crystal; space group; method; average volume per atom [Å^3/atom]; experiment
Ti3WCu2; P4/mmm; DFT-r2SCAN; 15.0; -
La₅Ge₄; Pnma, no. 62; DFT-r2SCAN; 29.0; volume = 28.46 Å³/atom (diffraction)